MS2 gives monoclinic ordered Sn₀.₇₅Ge₀.₂₅O₂ [#12] (-1.5% [100] uniaxial strain) a calculated band gap of 1.0 eV. RPBE predicts that tetragonal MnMg₇As₄ [#111] (at a pressure of 1 GPa) has a calculated band gap of 0.0 eV. PBE0 predicts that rhombohedral HgNa₄As₂ [#166] (in the unit cell of Na₄HgP₂) has a calculated band gap of 2.1 eV. optB88-vdW predicts that orthorhombic ordered Mo₀.₇₅W₀.₂₅S₂ [#44] has a calculated band gap of 0.9 eV. AM05 gives orthorhombic Sn₈AuSb [#21] (ε_biax = +1.5% in the (001) plane) a calculated band gap of 0.0 eV. GW (G0W0@LDA) gives tausonite (TiSrO₃) (-3% [001] uniaxial strain, lateral dimensions fixed) a calculated band gap of 3.4 eV. In experiments on unstrained TiSrO3 (cubic perovskite, Pm-3m), the band gap is 3.2 eV. revPBE predicts that orthorhombic ordered Sc₀.₇₅In₀.₂₅N [#65] (+1% [001] uniaxial strain) has a calculated band gap of 0.8 eV. HSE06 gives O3-CoLiO₂ a calculated band gap of 4.1 eV. PBEsol gives monoclinic ordered Ga₀.₇₅Al₀.₂₅P₀.₅As₀.₅ [#8] a calculated band gap of 1.0 eV. HSE06@PBE gives monoclinic ordered Ge₀.₅Si₀.₅O₂ [#4] (ε_biax = -1% in the (001) plane) a calculated band gap of 6.1 eV. HSE06@PBE predicts that sinoite (Si₂N₂O) (at a pressure of 10 GPa) has a calculated band gap of 7.0 eV. HSE06@PBE predicts that alpha-CsCl has a calculated band gap of 6.6 eV. Measurements on CsCl (Pm-3m) find a band gap of 8.3 eV.